DFT results

formula & space group & system & lab value & functional & result \\
\hline
HfPtGe & P6$_{3}$mc & - & - & DFT-r2SCAN & E$_{f}$ -1.0 eV per atom \\
CaInGaO$_{4}$ & Pnma & - & - & a hybrid's calculation of manganese's light (HSE06 ΔSCF on r2SCAN+U's structure, scaled to measurement) & Mn²⁺ emission energy 2.25 eV \\
Ca$_{4}$La$_{6}$IrPd$_{39}$Al$_{10}$ & Pmm2 & B$_{i}$ & - & DFT-r2SCAN & binding energy of a single interstitial B atom 2.15 eV; relaxation volume of one B interstitial 5.0 Å³ \\
rock salt SrPo & - & - & volume 39.23 Å³/atom (diffraction) & DFT-HSE06 & volume per atom 40 Å³ per atom \\